DFT results

| compound | space group | system | functional | remark | result | lab value |
|---|---|---|---|---|---|---|
| trigonal In3GaN3Sb | No. 156 | - | HSE06 hybrid DFT | - | computed VBM–CBM gap 0.00 eV | - |
| Sc2O3 | Pbca | +1.2% biaxial strain in the (100) plane | HSE06 hybrid DFT | - | lattice parameter a 5.278 Å; b lattice parameter 5.618 Å; c-axis lattice parameter 15.65 Å; density 3.949 g/cm^3; mean NN distance 2.060 Å; minimum first-shell distance around O 2.053 Å | unstrained Sc2O3 (Ia-3): density = 3.86 g/cm³ (calculated theoretical (pore-free) density) |
| D019 Ti3In | No. 194 | uniaxial strain ∥ [1-100]: -1% | AM05 | - | computed VBM–CBM gap 0.00 eV | - |
| trigonal SrTlO6Br | No. 149 | - | DFT (PBEsol) | doubtful | static εr 17.9 | - |
| monoclinic C10H8N2 | No. 14 | uniaxial strain ∥ [001]: +3% | rSCAN | doubtful | electron effective mass 6.46 m_0 | - |
| monoclinic CoPtBr6 | No. 12 | collinear AFM, moments changing sign from one (010) plane to the next | B1WC | - | magnetic moment per atom 0.00 μ_B/atom | - |
| Mg2Ge2P3As | C2 | - | DFT-LDA | doubtful | electron effective mass 0.39 m_0 | - |
| Zr6CN5 | C2/m | +2% uniaxial strain along [010] | vdW-DF2 | - | density of states within about 0.4 eV of the Fermi energy 0.322 states/eV per atom; E_strain 5.126 meV/atom; uniaxial stress (tension positive) 6.110 GPa | - |
| tetragonal niobium arsenide | No. 109 | - | rev-vdW-DF2 | - | B0 161 GPa | bulk modulus = 179.6 GPa (tetragonal, powder, 300 K, high-pressure XRD) |
| trigonal SnPt4SSe9 | No. 156 | - | PET-MAD-S 1.6 (machine-learned potential) | doubtful: it includes the strain energy of another functional's geometry | formation enthalpy -0.46 eV per atom | - |
| trigonal Cd5MgS3Se3 | No. 156 | - | r2SCAN meta-GGA | - | direction-averaged hole mass mh (harmonic mean) 0.386 m_0 | - |
| monoclinic C4OS5 | No. 7 | 2 GPa | r2SCAN+D4 | - | electron effective mass 1.50 m_0 | - |